beryllium cadmium telluride BeCd3Te4 (P3m1, no. 156) by r²SCAN => mean atomic volume 32.1 Å3/atom
Hg2Cd2Se3Te (Pm), +1.5% biaxial strain in the (100) plane by GGA-PBEsol => mean atomic volume 30.4 Å3/atom
In3BP4 (P-4m2) by GGA-PBEsol => mean atomic volume 21.4 Å3/atom
scandium indium gallium nitride ScInGaN3 (P3m1, no. 156) by WC => mean atomic volume 11.1 Å3/atom
ZnCd2Se3 (Cc) by GGA-PBEsol => mean atomic volume 26.0 Å3/atom
Cs2Rb2AuBr3 (Cmmm) by r²SCAN => mean atomic volume 45.4 Å3/atom
HfZrPt2S6Se2 (Cm) by rev-vdW-DF2 => mean atomic volume 21.2 Å3/atom
RbKNaF3 (Imm2) by LDA => mean atomic volume 17.2 Å3/atom
ScZrSi2Sb2 (P4mm, no. 99) by PET-MAD-S 1.6 (machine-learned potential) => mean atomic volume 20.6 Å3/atom
vanadium fluoride VF3 (Pm-3m, no. 221) by PET-OMat-S (machine-learned potential) => mean atomic volume 15.3 Å3/atom [expt.: VF3 (R-3c): volume 12.95 Å³/atom (diffraction)]
NbH (Cccm) by r²SCAN => mean atomic volume 10.4 Å3/atom
Ga5N2As3 (I-4m2) by r²SCAN+D3(BJ)-ATM => mean atomic volume 17.3 Å3/atom